| Crystal | Space group | System | expt. | Theory | Cell volume per atom [Å³ per atom] |
|---|---|---|---|---|---|
| aluminum telluride | Imm2 | - | - | r²SCAN | 33 |
| NiZr₆Se₂ | P6̄2m | - | - | optPBE-vdW | 20 |
| Bi₂TiHf₃As₂ | P6̄m2 | - | - | r²SCAN | 22 |
| Al₄AgPt₂Ru | R3̄m | - | - | GGA-PBEsol | 14 |
| AgNaZnSiTe4 | I-4 | - | - | SCAN+rVV10 | 31 |
| C₁₄H₂₀MnN₂S₁₀ | P1̄ | - | - | HSE06+D3(BJ) | 13 |
| KTmSe2 | R-3m | - | - | GGA-PBEsol | 28 |
| KRb₂As | P6₃/mmc | biaxially strained by +1% in the (0001) plane | - | r²SCAN | 41 |
| Pb₃MgS₂SeTe | I4mm | +1.6% uniaxial deformation along [110] | - | TPSS | 28 |
| TaW2 | P63/mmc | - | - | vdW-DF-C09 | 17 |
| Ag2CdSnTeS2Se | Cm | - | - | HSE | 28 |
| MoZnH₆ | R3̄m | - | - | r²SCAN | 6 |
| NiPtZr₂ | P2₁/m | - | - | GGA-PBEsol | 18 |
| ditungsten boride | I4/mcm | - | volume 12.26 Å³/atom (diffraction) | PET-OMat-S (machine-learned potential) | 12 |
| SnCd₂MgO₄ | Imm2 | - | - | r2SCAN+rVV10 | 16 |
| Sc₂Na₂SbCl₅ | I4/mmm | P = 1 GPa | - | r2SCAN+D3(BJ) | 24 |
| VMnKF₆ | P312 | biaxially strained by -3% in the (0001) plane | - | r²SCAN | 16 |
| Al₃Ag₄ | I4mm | - | - | BEEF-vdW | 18 |
| Cu₄Mg₄CaSr | P1̄ | - | - | HSE | 23 |
| CaCu2Sn2 | C2/m | - | - | r2SCAN-L | 21 |
| Nb3Ir | Pm-3n | -1.2% biaxial strain in the (111) plane | unstrained Nb3Ir (Pm-3n): volume 16.89 Å³/atom (diffraction) | r²SCAN | 17 |
| FeNbTi₃ | C2/m | P = 4 GPa | - | GGA-PBEsol | 15 |
| C₁₀H₁₀Br₄ | P2₁/c | P = 4 GPa | C10H10Br4 (P21/c) at ambient pressure: volume 12.87 Å³/atom (298 K, diffraction) | MACE-MPA-0+D3(BJ) (machine-learned potential) | 11 |
| K4WO5 | I4 | - | - | Hartree-Fock | 19 |
| HfZrSnO6 | I4mm | - | - | MACE-MPA-0 (machine-learned potential) | 11 |
| Nb₃WS₇Te | Pm | - | - | r2SCAN+rVV10 | 20 |
| Ta₃TiC₄ | C2/m | - | - | GGA-PBEsol | 11 |
| CuMnWReTa₄ | Pmm2 | - | - | GGA-PBEsol | 15 |
| InCo₂FeN | P4/mmm | - | - | AM05 | 11 |
| stannite SnHgCu₂S₄ | - | P = 6 GPa | - | PET-OMAD-S (machine-learned potential) | 19 |
| KTlI2 | R-3m | at 4 GPa | - | PET-OMat-S (machine-learned potential) | 37 |
| C2N2S2Se | Pnma | at 1 GPa | C2N2S2Se (Pnma) at ambient pressure: volume 20.39 Å³/atom (diffraction) | r2SCAN+D3(BJ) | 18 |